* delafossite CuAlO2 (#166), uniaxial strain ε = -1% along [0001]: r²SCAN (remark: doubtful) hole eff. mass (directional harmonic avg.) 2.808 m_0 [lab value: unstrained CuAlO2 (delafossite 3R, R-3m): hole mass = 0.9 m_e (single crystal, in the basal plane, 300 K, ARPES)]
* Mo2WIr3AlGe2 (#6): r2SCAN+rVV10 N(E) within ~0.2 eV of E_F 0.887 states/eV per atom
* orthorhombic CaVO3 (Pnma): r2SCAN+rVV10 cell volume per atom 10.5 A^3/atom
* C3H5N9 (#2), at a pressure of 1.5 GPa: PET-OMAD-S+D3(BJ) (machine-learned potential) cell volume per atom 8.6 A^3/atom [lab value: C3H5N9 (P-1) at ambient pressure: volume = 9.92 Å³/atom (150 K, diffraction)]
* PdO2F5 (#1), at a pressure of 1 GPa: LDA N(E) within ~0.2 eV of E_F 0.617 states/eV per atom
* Sc2ZrCo3 (#123): vdW-DF-cx (remark: doubtful) N(E) within ~0.2 eV of E_F 0.712 states/eV per atom, near-E_F spin polarization 9.79 %
* Ta4V3 (#191): vdW-DF-cx N(E) within ~0.2 eV of E_F 1.079 states/eV per atom
* SrAlGeH (#156), (10-10) in-plane biaxial strain of +2%, no out-of-plane cell relaxation: r²SCAN min. optical phonon freq. at Γ (imag. as negative) 111.7 cm-1
* C26H18Se2 (#2), at a pressure of 0.5 GPa: HSE06+D3(BJ) computed energy gap 2.61 eV
* TiCo4Al3 (#139), at a pressure of 12 GPa: PBEsol net magnetic moment μ 0.05 Bohr magnetons per atom
* Rb3AlF6 (#139): vdW-DF-cx average electron effective mass 0.51 m_0
* Zr8OsRu (#2): PBEsol cell volume per atom 20.0 A^3/atom
* SnSSe (#46): r2SCAN+D3(BJ) (remark: doubtful) hole eff. mass (directional harmonic avg.) 0.746 m_0
* SnSiO4 (R3m): PBEsol average electron effective mass 0.59 m_0
* BiSbTe3 (R3m): r2SCAN+D3(BJ) computed energy gap 0.51 eV
* Sb4TeSe3I4 (#156): r2SCAN+D4 formation energy from the elements -0.42 eV per atom
* AuAlS2 (P42/m): PET-OMat-S (machine-learned potential) cell volume per atom 29.4 A^3/atom
* CuAu-type CuInS2, (001)-plane biaxial strain: +1.6%: PBEsol cell volume per atom 21.0 A^3/atom [lab value: unstrained CuInS2 (I-42d): volume = 21.20 Å³/atom (diffraction)]
* Li2HCl (R-3m): PBEsol hole eff. mass (directional harmonic avg.) 0.739 m_0
* InGaAl4Sb4As2 (#8): r²SCAN cell volume per atom 28.1 A^3/atom
* S (Pm-3m): LDA N(E) within ~0.2 eV of E_F 0.441 states/eV per atom
* Cs2RuCl2Br4 (#139): r²SCAN formation energy from the elements -1.40 eV per atom
* LiCuSO4 (#82): MACE-MPA-0 (machine-learned potential) C44 17.25 GPa, Poisson's ratio from the Hill-averaged bulk and shear moduli 0.390, polycrystalline longitudinal sound velocity 4.419 km s⁻¹, polycrystalline transverse sound velocity 1.879 km s⁻¹, elastic-constant Debye temperature T_D 270.3 K
* W2TiMoS8 (#156), (0001)-plane biaxial strain: -1.6%: vdW-DF-cx computed energy gap 0.00 eV